r2SCAN+rVV10 gives AuTe2Cl (Cmcm) a bulk modulus B of 44 GPa.

r2SCAN+rVV10 gives La6BiAs2S3 (C2/m) a bulk modulus B of 74 GPa.

r2SCAN meta-GGA predicts that Cu3Sn (R-3m, no. 166) has a bulk modulus B of 117 GPa. As measured, Cu3Sn (Pmmn) has a bulk modulus of 113.8 GPa (ultrasonic pulse-echo).

r2SCAN+rVV10 gives TaS3 (P21/m) a bulk modulus B of 62 GPa.